zinc metastannate (space group R32, #155), relaxed from the R32 structure; SevenNet-l3i5 (machine-learned potential); second-order elastic constant C<sub>44</sub> 45.06 GPa; Poisson's ratio (Hill) 0.355; polycrystalline longitudinal sound velocity 5.776 km/s; aggregate shear-wave velocity V<sub>S</sub> 2.741 km/s; θ<sub>D</sub> from the mean sound velocity 401.9 K
Mg<sub>10</sub>LiPb (space group P-62m, #189); PET-OMat-S (machine-learned potential); second-order elastic constant C<sub>44</sub> 14.74 GPa
simple cubic tin; PBE; second-order elastic constant C<sub>44</sub> 3.58 GPa
aluminum, fcc (A1) input geometry; r2SCAN+rVV10; second-order elastic constant C<sub>44</sub> 46.35 GPa [observed: C44 28.5 GPa (cubic, single crystal, 298 K)]
Fe2CoNi2 (space group I4mm); EAM (force field) (remark: doubtful: it relaxed to a cell whose proportions differ from the given one's by over 8%); second-order elastic constant C<sub>44</sub> 112.5 GPa; Poisson's ratio (Hill) 0.366
hcp Ru (space group P63/mmc); GFN1-xTB (tight binding); second-order elastic constant C<sub>44</sub> 133.3 GPa; Poisson's ratio (Hill) 0.224; polycrystalline longitudinal sound velocity 5.873 km/s; aggregate shear-wave velocity V<sub>S</sub> 3.504 km/s; θ<sub>D</sub> from the mean sound velocity 478.4 K [observed: C44 180.6 GPa (hexagonal, single crystal, 298 K), Poisson's ratio 0.25 (hcp, 298 K, annealed), longitudinal speed of sound 6534 m/s (hcp), transverse speed of sound 3740 m/s, or 3.74 km/s (hcp), Debye temperature 600 K (0 K)]
Hf<sub>2</sub>Si<sub>2</sub>SeS (space group P4mm, #99); SCAN (remark: doubtful); second-order elastic constant C<sub>44</sub> 94.50 GPa; Poisson's ratio (Hill) 0.224; polycrystalline longitudinal sound velocity 5.157 km/s; aggregate shear-wave velocity V<sub>S</sub> 3.076 km/s; θ<sub>D</sub> from the mean sound velocity 392.4 K
LaPt<sub>2</sub>Si (space group R-3m, #166); PET-OMat-S (machine-learned potential); second-order elastic constant C<sub>44</sub> 20.85 GPa; Poisson's ratio (Hill) 0.377; polycrystalline longitudinal sound velocity 3.767 km/s; aggregate shear-wave velocity V<sub>S</sub> 1.673 km/s; θ<sub>D</sub> from the mean sound velocity 205.2 K [observed: LaPt2Si (Cmcm): Debye temperature 225 K (polycrystal, calorimetric, low-temperature specific heat)]
MgLu<sub>2</sub>Ga (space group Fm-3m, #225); r2SCAN+rVV10; second-order elastic constant C<sub>44</sub> 63.93 GPa; Poisson's ratio (Hill) 0.250
Mn2GaAlIn2 (space group P4mm, tetragonal); MACE-MPA-0 (machine-learned potential) (remark: not the ground state); second-order elastic constant C<sub>44</sub> 17.36 GPa; Poisson's ratio (Hill) 0.319; polycrystalline longitudinal sound velocity 3.856 km/s; aggregate shear-wave velocity V<sub>S</sub> 1.986 km/s; θ<sub>D</sub> from the mean sound velocity 252.5 K
ZnAl<sub>2</sub>SnO<sub>6</sub> (space group P-3m1, #164); PBE+D3(BJ) (remark: doubtful); second-order elastic constant C<sub>44</sub> 42.35 GPa; Poisson's ratio (Hill) 0.251
gallium phosphide (space group P-6m2, #187); LDA; second-order elastic constant C<sub>44</sub> 9.59 GPa; Poisson's ratio (Hill) 0.310 [observed: GaP (F-43m): Poisson's ratio 0.31 (single crystal)]
In<sub>4</sub>P<sub>2</sub>AsSb (space group R3m, #160); MACE-MPA-0+D3(BJ) (machine-learned potential) (remark: doubtful: the cell is unstable against strain in DFT); second-order elastic constant C<sub>44</sub> 16.84 GPa; Poisson's ratio (Hill) 0.346; hardness (Vickers, empirical estimate) 3.007 GPa; polycrystalline longitudinal sound velocity 4.033 km/s; aggregate shear-wave velocity V<sub>S</sub> 1.955 km/s; θ<sub>D</sub> from the mean sound velocity 213.9 K
CuAu-ordered InGaSb2 (space group P-4m2); PBEsol; second-order elastic constant C<sub>44</sub> 30.09 GPa; Poisson's ratio (Hill) 0.286; hardness (Vickers, empirical estimate) 3.506 GPa; polycrystalline longitudinal sound velocity 3.710 km/s; aggregate shear-wave velocity V<sub>S</sub> 2.031 km/s; θ<sub>D</sub> from the mean sound velocity 213.3 K
FeCoNi2 (space group P-3m1); PET-OMat-S (machine-learned potential); second-order elastic constant C<sub>44</sub> 72.73 GPa; Poisson's ratio (Hill) 0.294; polycrystalline longitudinal sound velocity 5.702 km/s; aggregate shear-wave velocity V<sub>S</sub> 3.081 km/s; θ<sub>D</sub> from the mean sound velocity 460.5 K
Ba2TiTaO6 (space group P4/mmm); PET-OMat-S (machine-learned potential); second-order elastic constant C<sub>44</sub> 94.43 GPa; Poisson's ratio (Hill) 0.246; polycrystalline longitudinal sound velocity 6.282 km/s; aggregate shear-wave velocity V<sub>S</sub> 3.646 km/s; θ<sub>D</sub> from the mean sound velocity 503.3 K
YAlN2 (space group P4/mmm), on the lattice of YScN2; SevenNet-0 (machine-learned potential); second-order elastic constant C<sub>44</sub> 113.7 GPa
SmCe (space group P4/mmm, #123); PET-OMat-S (machine-learned potential); second-order elastic constant C<sub>44</sub> 26.72 GPa; Poisson's ratio (Hill) 0.216; polycrystalline longitudinal sound velocity 2.721 km/s; aggregate shear-wave velocity V<sub>S</sub> 1.638 km/s; θ<sub>D</sub> from the mean sound velocity 170.5 K
Al<sub>4</sub>As<sub>3</sub>P (space group P3m1, #156); SevenNet-l3i5+D3(BJ) (machine-learned potential); second-order elastic constant C<sub>44</sub> 26.15 GPa; Poisson's ratio (Hill) 0.322; hardness (Vickers, empirical estimate) 4.844 GPa; polycrystalline longitudinal sound velocity 5.967 km/s; aggregate shear-wave velocity V<sub>S</sub> 3.060 km/s; θ<sub>D</sub> from the mean sound velocity 364.0 K
B2 rhodium aluminide; r2SCAN; second-order elastic constant C<sub>44</sub> 122.3 GPa; Poisson's ratio (Hill) 0.289; polycrystalline longitudinal sound velocity 6.618 km/s; aggregate shear-wave velocity V<sub>S</sub> 3.608 km/s; θ<sub>D</sub> from the mean sound velocity 506.9 K
HfMo3N4 (space group P-3m1); SevenNet-0 (machine-learned potential); second-order elastic constant C<sub>44</sub> 108.5 GPa; Poisson's ratio (Hill) 0.349; polycrystalline longitudinal sound velocity 7.081 km/s; aggregate shear-wave velocity V<sub>S</sub> 3.413 km/s; θ<sub>D</sub> from the mean sound velocity 520.3 K
CdZnS<sub>2</sub> (space group P-4m2, #115); Stillinger-Weber (force field); second-order elastic constant C<sub>44</sub> 31.94 GPa; Poisson's ratio (Hill) 0.303; polycrystalline longitudinal sound velocity 5.104 km/s; aggregate shear-wave velocity V<sub>S</sub> 2.714 km/s; θ<sub>D</sub> from the mean sound velocity 321.5 K
NbTaCSi (space group R3m, #160); SevenNet-l3i5 (machine-learned potential); second-order elastic constant C<sub>44</sub> 113.7 GPa; Poisson's ratio (Hill) 0.303; polycrystalline longitudinal sound velocity 5.568 km/s; aggregate shear-wave velocity V<sub>S</sub> 2.962 km/s; θ<sub>D</sub> from the mean sound velocity 408.1 K
zinc silicon nitride (space group R3m, #160); PET-MAD-S 1.6 (machine-learned potential); second-order elastic constant C<sub>44</sub> 81.86 GPa
Sn<sub>5</sub>Si<sub>3</sub> (space group R3m, #160); PET-OMat-S (machine-learned potential); second-order elastic constant C<sub>44</sub> 26.15 GPa
Cd<sub>6</sub>S<sub>3</sub>Se<sub>2</sub>Te (space group P31m, #157); PET-OMAD-S (machine-learned potential); second-order elastic constant C<sub>44</sub> 12.55 GPa
CsCl-type AuZn; BLYP; second-order elastic constant C<sub>44</sub> 18.27 GPa; Poisson's ratio (Hill) 0.453 [observed: C44 54.52 GPa (single crystal, ultrasonic pulse echo)]
NaInW2O8 (space group I-4); PET-MAD-S 1.6 (machine-learned potential); second-order elastic constant C<sub>44</sub> 16.07 GPa; Poisson's ratio (Hill) 0.396; polycrystalline longitudinal sound velocity 4.170 km/s; aggregate shear-wave velocity V<sub>S</sub> 1.729 km/s; θ<sub>D</sub> from the mean sound velocity 254.6 K
HgZnSe<sub>2</sub> (space group P3m1, #156); PBE; second-order elastic constant C<sub>44</sub> 16.11 GPa; Poisson's ratio (Hill) 0.333; polycrystalline longitudinal sound velocity 3.318 km/s; aggregate shear-wave velocity V<sub>S</sub> 1.659 km/s; θ<sub>D</sub> from the mean sound velocity 184.6 K
CoNi<sub>3</sub>Si<sub>2</sub> (space group P-3m1, #164); PET-OMat-S (machine-learned potential); second-order elastic constant C<sub>44</sub> 60.53 GPa
PtIn<sub>2</sub> (space group I4/mcm, #140), with the lattice vectors of PtTl<sub>2</sub>; PET-OMat-S (machine-learned potential); second-order elastic constant C<sub>44</sub> 4.02 GPa; Poisson's ratio (Hill) 0.366; polycrystalline longitudinal sound velocity 2.479 km/s; aggregate shear-wave velocity V<sub>S</sub> 1.139 km/s; θ<sub>D</sub> from the mean sound velocity 133.3 K
InGaAl2O6 (space group R3, rhombohedral); MACE-MPA-0 (machine-learned potential); second-order elastic constant C<sub>44</sub> 89.44 GPa; Poisson's ratio (Hill) 0.281; polycrystalline longitudinal sound velocity 7.618 km/s; aggregate shear-wave velocity V<sub>S</sub> 4.203 km/s; θ<sub>D</sub> from the mean sound velocity 647.9 K